Q: What does r2SCAN meta-GGA give for NaIn₂TiCl₆ (R3̄)?
A: The formation energy is -1.56 eV/atom.

Task: estimate the PBE0 result for LaTiNO₂ (I2₁2₁2₁).
Answer: computed band gap 3.02 eV

Task: estimate the N12-SX result for ordered In₀.₂₅Al₀.₇₅S (P6₃mc) (biaxially strained by +3% in the (0001) plane, cell otherwise fixed).
Answer: computed band gap 2.19 eV

Task: estimate the GW (G0W0@HSE06) result for Mg₃BN₃ (P4/mmm) (+1.5% [001] uniaxial strain, lateral dimensions fixed).
Answer: computed smallest direct gap 2.421 eV

Task: estimate the HSE12s result for CsCl-type InSe (Pm3̄m).
Answer: computed band gap 0.00 eV
When InSe (phase not stated) is measured, the band gap is 1.2 eV (direct, bulk).

Task: estimate the HSE06 hybrid DFT result for Ru₃Pt (Imm2) (+1.5% shear deformation between [100] and [010]).
Answer: density of states within about 0.2 eV of the Fermi level 0.784 states/eV per atom, mean Fermi velocity 5.038 10⁵ m/s, energy relative to the unstrained cell 1.159 meV/atom and shear stress 1.807 GPa

Task: estimate the r2SCAN meta-GGA result for HfZrAg8 (C2/m) (+1.2% uniaxial strain along [100]).
Answer: volume 18.1 Å³/atom

Task: estimate the r2SCAN meta-GGA result for Ni7Sn (P-6m2) (-3.6% biaxial strain in the (0001) plane).
Answer: volume 11.1 Å³/atom

Task: estimate the r2SCAN+D3(BJ) result for Bi₂Se₂Te (Pm).
Answer: bulk modulus 31 GPa

Q: What does PET-OMat-S (machine-learned potential) give for C11b HfPd₂?
A: The shear modulus (Hill average) is 43.57 GPa, the Young's modulus (Hill average) is 119.4 GPa, the elastic constant C11 is 184.0 GPa, the elastic constant C12 is 161.0 GPa, the elastic constant C13 is 115.3 GPa and the elastic constant C33 is 223.0 GPa.

Q: What does DFT (PBEsol) give for Na₂US₃ (C2/m)?
A: The largest spin moment on one atom is 1.784 μB.

Task: estimate the DFT (PBEsol) result for NbO₂ (C2/m).
Answer: volume 13.3 Å³/atom
Experimentally, NbO2 (I41/a) has a volume of 11.69 Å³/atom (diffraction).

Q: What does DFT (PBEsol) give for SbTiO₃ (R3m)?
A: The formation energy is -2.08 eV/atom.

Task: estimate the rev-vdW-DF2 result for NbRe2S2Se4 (P3m1).
Answer: formation energy -0.48 eV/atom

Task: estimate the SCAN+rVV10 result for Mo₃CrN₄ (R3̄m).
Answer: spin polarisation near the Fermi level 10.00 %

Task: estimate the PET-OMat-S (machine-learned potential) result for CoVRhSe₄ (Cm).
Answer: volume 17.5 Å³/atom

Task: estimate the PET-OMat-S (machine-learned potential) result for Cu2CoHfSe4 (I-42m).
Answer: lowest optical phonon at the zone centre (negative if imaginary) 50.10 cm⁻¹

Q: What does r2SCAN meta-GGA give for cubic ZnSe (+1.2% shear deformation between [110] and [001])?
A: The energy relative to the unstrained cell is 0.417 meV/atom and the shear stress is 0.490 GPa.

Task: estimate the rSCAN result for Cs₂ReF₆ (P3̄m1).
Answer: magnetic moment 0.33 μB/atom

Task: estimate the DFT (PBEsol) result for Sr₃Zn (P4/mmm) ((001)-plane biaxial strain: +1%).
Answer: density of states within about 0.2 eV of the Fermi level 0.924 states/eV per atom, mean Fermi velocity 3.401 10⁵ m/s, energy relative to the unstrained cell 0.441 meV/atom and mean in-plane stress, positive in tension 0.288 GPa

Q: What does r2SCAN meta-GGA give for Fe2Co2Ga (R-3m)?
A: The density of states within about 0.2 eV of the Fermi level is 0.499 states/eV per atom, the spin polarisation near the Fermi level is -41.45 %, the shear modulus (Hill average) is 94.65 GPa, the Young's modulus (Hill average) is 240.2 GPa, the elastic constant C11 is 333.6 GPa and the elastic constant C12 is 103.0 GPa.

Q: What does SCAN+rVV10 give for SrMgZnSi2 (I-4)?
A: The density of states within about 0.4 eV of the Fermi level is 0.220 states/eV per atom.

Q: What does r2SCAN meta-GGA give for UCu₂P₂ (P3̄m1) ((101̄0)-plane biaxial strain: +1.5%)?
A: The magnetic moment is 0.40 μB/atom.

Task: estimate the DFT-LDA result for LaH₂I (R3̄m).
Answer: electron effective mass 2.06 m_e